Computed values

Formula, Space group, Case, Method, Remark, Result, measured
NiSi2, P-3m1, "(0001) surface, 5.3 Å film", SevenNet-l3i5 (machine-learned potential), -, surface energy 1.41 J/m2, -
CdCoO2, R-3m, "(10-10) surface, 4.4 Å film", DFT (PBEsol), -, density of states within about 0.2 eV of the Fermi level 0.614 states/eV per atom; spin polarisation near the Fermi level -49.55 %; largest spin moment on one atom 2.030 μB, -
Hf2ZrC3, P-3m1, -, WC, doubtful: it includes the strain energy of another functional's geometry, formation energy -1.05 eV/atom, -
gallium aluminum nitride Ga3AlN4, Pm, -, DFT (PBE), -, mean electronic relative permittivity 5.563; long-wavelength refractive index (mean over directions) 2.358, -
magnesium lithium phosphide MgLiP, P-62m, "(10-10) surface plane, 17.0 Å film", HSE06@PBE, -, electron affinity 3.14 eV, -
beryllium bromide BeBr2, Ibam, -, rev-vdW-DF2, -, volume 26.0 Å³/atom, volume 26.77 Å³/atom (diffraction)
Ta-W compound TaW, Cmmm, "(010) surface plane, 18.5 Å film", WC, -, density of states within about 0.2 eV of the Fermi level 0.802 states/eV per atom, -
SbTe2I, Pmma, "(001) surface plane, 11.3 Å film", PET-MAD-S 1.6 (machine-learned potential), -, surface energy 0.18 J/m2, -
MoSeS, P-3m1, "substitutional Sb impurity at the S site (Sb_S) (site 1 of 2), 1 in 12", SCAN, doubtful: it includes the strain energy of another functional's geometry, substitution energy 2.41 eV, -
Sc-Ta-Ga-Al compound ScTaGaAl, Pmm2, -, MACE-MPA-0 (machine-learned potential), -, bulk modulus 121 GPa, -
monoclinic LiBO2, -, "(010) surface plane, 10.9 Å film", DFT (PBEsol), -, surface energy 0.62 J/m2, -
Ge2Sn3, C2/m, -, RPBE, -, density of states within about 0.4 eV of the Fermi level 0.174 states/eV per atom, -